Simulation summary

wurtzite AlN (P63mc), -4.5% uniaxial strain along [11-20], other dimensions held by GGA-PBE => static dielectric constant κ 8.3 [measured: unstrained AlN (P63mc): static permittivity 8.8 (at 10 GHz)]
lutetium(III) oxide (Lu$_{2}$O$_{3}$) (P6/mmm) by GGA-PBEsol => static dielectric constant κ 10.2 [measured: Lu2O3 (Ia-3): static permittivity 12.5 (polycrystal, 298 K)]
Al3GaP4 (P-43m), +1.5% uniaxial strain along [001] by GGA-PBEsol => static dielectric constant κ 11.1
ordered Sc$_{0.5}$In$_{0.5}$N (R$\bar{3}$m) by GGA-PBEsol => static dielectric constant κ 42.7
alpha-cristobalite SiO2 (P41212) by GGA-PBEsol => static dielectric constant κ 4.0 [measured: static permittivity 3.81 (cristobalite, ceramic, microwave frequency)]
Na$_{3}$Cl$_{2}$Br (P$\bar{6}$m2) by GGA-PBEsol => static dielectric constant κ 6.6
CsNaSe (P4/nmm) by GGA-PBEsol => static dielectric constant κ 9.1
Na$_{2}$MgC$_{2}$O$_{6}$ (R$\bar{3}$), at a pressure of 2.5 GPa by GGA-PBE => static dielectric constant κ 6.8
CaCl2-type calcium bromide, +1% strain along the [010] axis, no transverse cell relaxation by GGA-PBEsol => static dielectric constant κ 7.5
rock-salt LiBr (Fm-3m) by GGA-PBEsol => static dielectric constant κ 12.4 [measured: static permittivity 13.2 (table mostly at 300 K)]
lanthanum oxychloride (LaOCl) (P4/nmm), at the lattice parameters of YOCl by r²SCAN => static dielectric constant κ 10.6 [measured: LaOCl (P4/nmm): static permittivity 10.8 (nanostructure, along c)]
B1 calcia, (001) in-plane biaxial strain of +3% by GGA-PBE => static dielectric constant κ 21.6 [measured: unstrained CaO (Fm-3m): static permittivity 11.8 (ceramic, at 1 MHz)]
Sr$_{2}$OsH$_{6}$ (Fm$\bar{3}$m) by GGA-PBEsol => static dielectric constant κ 10.3
InGa$_{2}$P$_{3}$ (I$\bar{4}$m2) by GGA-PBEsol (remark: doubtful) => static dielectric constant κ 13.4
2H-copper(I) aluminate (P6$_{3}$/mmc), (0001) in-plane biaxial strain of -1.2% by PBEsol+D3(BJ) => static dielectric constant κ 9.7 [measured: unstrained CuAlO2 (R-3m): static permittivity 9.3 (single crystal, in the basal plane, infrared reflectance and fringe fit)]
Ga2AlN3 (P3m1), -1.5% uniaxial strain along [11-20] by LDA => static dielectric constant κ 9.2
B1 lithium chloride, (001) in-plane biaxial strain of +2% by r²SCAN => static dielectric constant κ 15.7 [measured: unstrained LiCl (Fm-3m): static permittivity 11 (single crystal, 293 K, at 1 MHz)]
ordered W$_{0.5}$Mo$_{0.5}$SSe (P$\bar{6}$m2), +0.75% strain applied along the [1$\bar{1}$00] axis by PBE+D3(BJ) (remark: doubtful) => static dielectric constant κ 13.3
tetragonal zirconium oxide by GGA-PBE => static dielectric constant κ 92.0 [measured: static permittivity 26 (tetragonal, ceramic, 298 K, at 100 kHz)]
MoSSe (P-6m2) by PBE+D3(BJ) (remark: doubtful) => static dielectric constant κ 14.1
Sc$_{5}$In$_{2}$N$_{7}$ (C2/m), ordered, space group C2/m, 38% unlike pairs by GGA-PBE (remark: doubtful) => static dielectric constant κ 50.8
GeSi$_{2}$N$_{4}$ (Imma), +3.38% shear, axes [010] and [001] by GGA-PBEsol => static dielectric constant κ 14.1
SnZrO$_{3}$ (R3m) by PBE+D3(BJ)-ATM => static dielectric constant κ 26.8
2H-tin(IV) sulfide by PBE+D3(BJ) => static dielectric constant κ 15.3 [measured: static permittivity 6.2 (along c, infrared reflectivity)]